Simulation summary

- trigonal Ca₃Sn₂As₂Se₂ [P-3m1]: r2SCAN+rVV10 computed band gap 0.41 eV
- tetragonal Nb₄FeGa [P4/mcc], (111) face: r2SCAN meta-GGA specific surface energy 2.32 J m⁻²
- hexagonal BaGd₄Si₃O₁₃ [P6₃]: HSE06 hybrid DFT computed band gap 6.18 eV
- rhombohedral BaCu₂Al [R-3m]: r2SCAN meta-GGA calculated density 5.27 g/cm3, E_compound − E_competing phases -19 meV per atom, cohesive energy per atom 3.58 eV/atom, density of states at the Fermi energy 0.47 per eV per atom
- monoclinic Na₃YIn₂S₆ [C2/m], (131) face, atoms: as cut, against: water: HSE06, as a correction to r2SCAN HSE06 ionization potential 5.71 eV, electron affinity (EA) from the HSE06 hybrid functional 2.62 eV
- hexagonal sodium selenide [P6₃/mmc]: HSE06+D3 average volume per atom 24.4 Å³/atom; vs expt.: Na2Se (Fm-3m): volume 26.31 Å³/atom (diffraction)
- orthorhombic Mg₃BeAl₄Si₄C₉ [Cmcm]: DD-r2SCANH computed band gap 3.29 eV
- tetragonal CsLiCdSe₂ [I-4m2]: r2SCAN+rVV10 average volume per atom 28.0 Å³/atom